First-principles data

SrSe2 (space group C2/c) by PET-MAD-S 1.6 (machine-learned potential) → volume 29.5 Å³/atom
Zn3PI3 (space group Pm), -3.6% [100] uniaxial strain, lateral dimensions fixed by HSE03 → calculated smallest direct gap 2.845 eV
HfTaSi2 (space group P4/mmm), fixed HfTaAl2 cell by HSE12 → calculated energy gap 0.00 eV
SrZnP (space group C2/m) by PET-OMat-S (machine-learned potential) → volume 24.1 Å³/atom
BaSe3 (space group Pc) by r2SCAN (remark: doubtful: it relaxed to a cell whose proportions differ from the given one's by over 8%) → volume 32.6 Å³/atom [measured: BaSe3 (P-421m): volume = 28.15 Å³/atom (diffraction)]
YLuCo2C2 (space group Fmmm) by PBEsol+DMFT → calculated energy gap 0.00 eV
TiNb2Cr (space group P4/mmm) by MS0 → electronic density of states near the Fermi level (within about 0.2 eV) 1.184 states/eV per atom, mean Fermi velocity ⟨v_F⟩ 3.837 10⁵ m/s
Li5NBr2 (space group Immm), +3.38% shear deformation between [010] and [100] by HSE06 → calculated energy gap 3.35 eV
KTlO2 (space group R-3m) by HSE06 → volume 15.6 Å³/atom
KNaTeBr4Cl2 (space group C2) by PBEsol → calculated energy gap 2.68 eV
TaZnAl2 (space group P4/mmm) by PET-OMAD-S (machine-learned potential) → bulk modulus B_0 121 GPa
Ba2SrZr3O9 (space group P63/mmc) by MACE-MPA-0 (machine-learned potential) (remark: doubtful: the cell and its end members may not have kept one structure) → energy of mixing ΔE_mix (reference states: BaZrO3 and SrZrO3, both in space group P63/mmc) 8.949 meV per atom
ordered Hf0.5Ti0.5SiO4 (space group I-4m2) by PBEsol → orientation-averaged phonon thermal conductivity at 300 K 10.40 W/m-K, lattice thermal conductivity perpendicular to the c axis at 300 K 10.62 W/m-K, κ_L along the c axis at 300 K 9.970 W/m-K, isotropic average of the lattice thermal conductivity tensor at 300 K in the absence of isotopic disorder 10.45 W/m-K
Pb4CdSe5 (space group I4/m) by BEEF-vdW → enthalpy of formation -0.57 eV/atom
LiH2N (space group P-421m) by LDA → enthalpy of formation -0.68 eV/atom [measured: LiH2N (I-4): formation enthalpy = -179.5 kJ/mol (powder, 298.15 K, National Bureau of Standards selected thermochemical value)]
SrAg2Zn2 (space group I4/mmm) by PBEsol+D3 → electronic density of states near the Fermi level (within about 0.2 eV) 0.462 states/eV per atom
ordered Mg0.25Cd0.5Zn0.25Te (space group Cm) by MACE-MPA-0+D3(BJ) (machine-learned potential) → enthalpy of formation -0.46 eV/atom
HgZnS2 (space group Cm) by PBEsol → enthalpy of formation -0.50 eV/atom
ordered Si0.5Ge0.125Sn0.375 (space group R3m), ε_biax = +2% in the (0001) plane by HSE06 → volume 26.4 Å³/atom
ordered CaSn0.5Ge0.5S2 (space group P2/m) by B3LYP → bulk modulus B_0 56 GPa
La2Sc3P4As (space group Imm2), ε_biax = +0.8% in the (010) plane by r2SCAN → electronic density of states near the Fermi level (within about 0.2 eV) 0.078 states/eV per atom, total energy per atom referenced to zero strain 1.815 meV per atom, average in-plane stress (tensile positive) 1.544 GPa
Mg3Cu2Pb (space group P4/mmm) by HSE06 → electronic density of states near the Fermi level (within about 0.2 eV) 0.297 states/eV per atom
ordered Sc0.6In0.2Ga0.2N (space group Imm2) by SevenNet-0+D3(BJ) (machine-learned potential) → volume 11.1 Å³/atom
ordered Ta0.5Nb0.5CuSi2 (space group P4mm) by LDA → electronic density of states near the Fermi level (within about 0.2 eV) 0.186 states/eV per atom